Task: estimate the rev-vdW-DF2 result for GaI (#63).
Answer: computed band gap 1.6 eV

Task: estimate the hybrid DFT (HSE06) result for CuHgGaGeTe5 (#5).
Answer: computed band gap 0.7 eV

Q: What does hybrid DFT (HSE06) give for SiPOF5 (#11)?
A: The computed band gap is 7.5 eV.

Q: What does DD-RSH-CAM with spin-orbit coupling give for CaPtO2 (#12)?
A: The computed band gap is 4.1 eV.

Task: estimate the TASK result for Rb2Sn2O3 (#134).
Answer: computed band gap 2.7 eV

Q: What does DFT (r2SCAN) give for wurtzite BeSe?
A: The computed band gap is 3.7 eV.
Measurements on BeSe (adamantine, F-43m) find a band gap of 4.3 eV (300 K).

Q: What does hybrid DFT (HSE06) give for Cu2MgZrO4 (#12)?
A: The computed band gap is 3.2 eV.

Q: What does DFT (r2SCAN) give for GaAl3N4 (R3m)?
A: The computed band gap is 3.5 eV.
Experiment gives GaAl3N4 (alloy, P63mc) a band gap of 5.2 eV (film, doped, 295 K, photoluminescence).

Task: estimate the hybrid DFT (HSE06) result for ZnGa2GeN4 (I-42m).
Answer: computed band gap 3.0 eV
In the lab, ZnGa2GeN4 (alloy, P63mc) shows a band gap of 3.02 eV.

Q: What does DFT (r2SCAN) give for HfTaB4 (#191)?
A: The computed band gap is 0.0 eV.

Task: estimate the hybrid DFT (HSE06) result for Be2As2O7 (#31).
Answer: computed band gap 6.1 eV

Q: What does hybrid DFT (HSE06) give for SiO2 (#12)?
A: The computed band gap is 8.5 eV.
In the lab, SiO2 (amorphous, fused silica) shows a band gap of 9.0 eV (298 K).

Task: estimate the r2SCAN+rVV10 result for Ti6ZnAl2 (#139) (no spin).
Answer: computed band gap 0.0 eV

Q: What does HSEsol give for Sn3O4 (#14)?
A: The computed band gap is 2.5 eV.
In the lab, Sn3O4 (P21/c) shows a band gap of 2.61 eV (nanostructure, diffuse reflectance).

Task: estimate the hybrid DFT (HSE06) result for BAsO3 (#146).
Answer: computed band gap 5.4 eV

Q: What does hybrid DFT (HSE06) give for BaCeN2 (R-3m)?
A: The computed band gap is 1.2 eV.